Within GGA-PBEsol, MnFePtCo (Pmmm, no. 47) (-1% biaxial strain parallel to (100)) is found to have a d_max from Mn to its first coordination shell of 2.562 Å.
When unstrained InP (F-43m) is measured, the volume is 25.03 Å³/atom (diffraction). zinc-blende InP (F-43m) (+0.5% biaxial strain in the (001) plane) was studied in Vashishta (force field), where its volume equals 25.4 Å3/atom.